Task: estimate the PBEsol result for W (space group Im-3m) (+1% uniaxial deformation along [111], cell otherwise fixed).
Answer: phonon contribution to the basal-plane electrical resistivity at 300 K 5.297 μΩ-cm, phonon contribution to the c-axis resistivity at 300 K 5.349 μΩ-cm, electron-phonon mass enhancement parameter λ 0.301 and electron mean free path at 300 K 16.94 nm
When unstrained W (Im-3m) is measured, the resistivity is 5.3 μΩ cm, the resistivity is 5.51 μΩ cm (293 K, wire) and the electron–phonon coupling constant is 0.28 (by McMillan's formula).

Task: estimate the LDA result for MnAl (space group Pm-3m) (remark: without LO-TO splitting).
Answer: highest Γ-point phonon frequency 353 cm⁻¹

Task: estimate the PBEsol result for CuTaO3 (space group C2/m).
Answer: volume per atom 13.8 Å3/atom

Task: estimate the LDA result for Y2ZrAs3 (space group I4/mmm).
Answer: formation energy -1.47 eV/atom

Task: estimate the PBEsol result for ordered CdPbP1.5Sb0.5 (space group C2).
Answer: calculated E_gap 0.00 eV

Task: estimate the r2SCAN result for TiPtAl (space group P63/mmc).
Answer: a 4.407 Å, c-axis length 5.441 Å, ρ_calc 9.796 g cm⁻³ and avg. NN distance r_NN 2.603 Å
Measurements on it find a = 4.393, c = 5.484 Å (single crystal, single-crystal X-ray diffraction).

Q: What does PET-OMat-S (machine-learned potential) give for TiWCN (space group I41md)?
A: The Hill-averaged shear modulus G_H is 135.3 GPa, the VRH Young's modulus is 349.4 GPa, the elastic modulus C11 is 617.8 GPa, the elastic modulus C12 is 164.3 GPa, the elastic modulus C13 is 140.3 GPa and the elastic modulus C33 is 426.4 GPa.

Task: estimate the r²SCAN-L result for ScTiN (space group P3m1).
Answer: density of states within about 0.2 eV of the Fermi energy 0.792 states/eV per atom and mean Fermi speed 2.299 10⁵ m/s